DFT results

Ba5ZnCd5 [Amm2]
functional: HSEsol+SOC
density of electronic states g(E) within roughly 0.4 eV on either side of the Fermi level: 0.775 states/eV per atom

YScAuAg [F-43m], neutral O interstitial, 32-atom cell
functional: r2SCAN+D3(BJ)-ATM
density of electronic states g(E) within roughly 0.4 eV on either side of the Fermi level: 0.642 states/eV per atom

ruthenium diboride [Pmmn, no. 59], silicon dopant on a ruthenium site, 12.5% Si
functional: vdW-DF
density of electronic states g(E) within roughly 0.4 eV on either side of the Fermi level: 0.265 states/eV per atom

Al2N6NbW3 [R3, no. 146], carbon dopant on a nitrogen site (site 3 of 4), 16.7% C
functional: r2SCAN+SOC
density of electronic states g(E) within roughly 0.4 eV on either side of the Fermi level: 0.343 states/eV per atom

Ti2GaN [P63/mmc], Zn substituting for Ga, 1 in 8
functional: PBEsol
density of electronic states g(E) within roughly 0.4 eV on either side of the Fermi level: 0.424 states/eV per atom

HfIr9Sc2 [P4/mmm, no. 123], neutral hafnium-on-iridium antisite (site 2 of 4), 24-atom cell
functional: r2SCAN
density of electronic states g(E) within roughly 0.4 eV on either side of the Fermi level: 0.743 states/eV per atom

orthorhombic platinum monosilicide [Pnma, no. 62], copper dopant on a platinum site, 6.25% Cu
functional: BEEF-vdW
density of electronic states g(E) within roughly 0.4 eV on either side of the Fermi level: 0.278 states/eV per atom

Ti2AlC MAX phase [P63/mmc]
functional: LDA
density of electronic states g(E) within roughly 0.4 eV on either side of the Fermi level: 0.414 states/eV per atom

Al3IrSc4 [Pmmm, no. 47], neutral aluminum-site vacancy (next to 6 Al and 8 Sc), 32-atom cell
functional: HISS
density of electronic states g(E) within roughly 0.4 eV on either side of the Fermi level: 0.305 states/eV per atom

Pd5Ti2 [P-1, no. 2], neutral palladium-site vacancy (next to 9 Pd and 3 Ti), 28-atom cell
functional: PBEsol
density of electronic states g(E) within roughly 0.4 eV on either side of the Fermi level: 0.743 states/eV per atom

δ-Al3Pd2
functional: MS1
density of electronic states g(E) within roughly 0.4 eV on either side of the Fermi level: 0.235 states/eV per atom

AgAl [R-3m, no. 166], cadmium dopant on an aluminum site (next to 3 Ag and 9 Al), 1 in 16
functional: r2SCAN
density of electronic states g(E) within roughly 0.4 eV on either side of the Fermi level: 0.275 states/eV per atom

Ga6PtSr [P4/mmm, no. 123], neutral interstitial hydrogen atom, 32-atom cell
functional: vdW-DF3-opt2
density of electronic states g(E) within roughly 0.4 eV on either side of the Fermi level: 0.296 states/eV per atom

GeSi2Ti5 [Ama2, no. 40]
functional: HSE06
density of electronic states g(E) within roughly 0.4 eV on either side of the Fermi level: 0.409 states/eV per atom

Ta2Pt9Ag [P4/mmm], neutral Pt vacancy (site 4 of 4), 24-atom cell
functional: r2SCAN
density of electronic states g(E) within roughly 0.4 eV on either side of the Fermi level: 0.388 states/eV per atom

MnAl [Pm-3m], W substituting for Al, 25% W
functional: vdW-DF
density of electronic states g(E) within roughly 0.4 eV on either side of the Fermi level: 0.850 states/eV per atom
DOS spin polarization near EF: -76.87 %
total spin magnetic moment of the cell: 5 Bohr magnetons
largest atomic spin magnetic moment: 1.398 Bohr magnetons

HfTi4Se8Te2 [P-3m1], neutral H interstitial, 45-atom cell
functional: r2SCAN+D3(BJ)
density of electronic states g(E) within roughly 0.4 eV on either side of the Fermi level: 0.378 states/eV per atom

C4Mo11N12Ta12V [I4mm, no. 107]
functional: HSE06
density of electronic states g(E) within roughly 0.4 eV on either side of the Fermi level: 0.336 states/eV per atom

rock salt plutonium monoarsenide
functional: PBEsol
density of electronic states g(E) within roughly 0.4 eV on either side of the Fermi level: 3.080 states/eV per atom
DOS spin polarization near EF: 96.90 %
largest atomic spin magnetic moment: 4.656 Bohr magnetons
measured: ordered moment = 0.75 μB (single crystal, for Pu, neutron diffraction)

ordered Hf0.5Zr0.5S1.5Te0.5 [P-3m1, no. 164], neutral sulfur-on-hafnium antisite, 36-atom cell
functional: r2SCAN
density of electronic states g(E) within roughly 0.4 eV on either side of the Fermi level: 0.268 states/eV per atom

GaIr4La2Si3 [P-4m2, no. 115], neutral gallium-on-silicon antisite (5-fold site), 30-atom cell
functional: r2SCAN
density of electronic states g(E) within roughly 0.4 eV on either side of the Fermi level: 0.518 states/eV per atom

vanadium metal [Im-3m, no. 229], substitutional cobalt impurity, 3.12% Co
functional: vdW-DF3-opt1
density of electronic states g(E) within roughly 0.4 eV on either side of the Fermi level: 1.551 states/eV per atom

ZrTaSe4 [P-3m1], S substituting for Se (next to 3 Ta), 1 in 16
functional: vdW-DF3-opt1
density of electronic states g(E) within roughly 0.4 eV on either side of the Fermi level: 0.386 states/eV per atom

AsPd5V [P4/mmm, no. 123], neutral arsenic-site vacancy, 28-atom cell
functional: PBEsol
density of electronic states g(E) within roughly 0.4 eV on either side of the Fermi level: 0.696 states/eV per atom
DOS spin polarization near EF: 63.23 %
total spin magnetic moment of the cell: 4.71 Bohr magnetons
largest atomic spin magnetic moment: 1.266 Bohr magnetons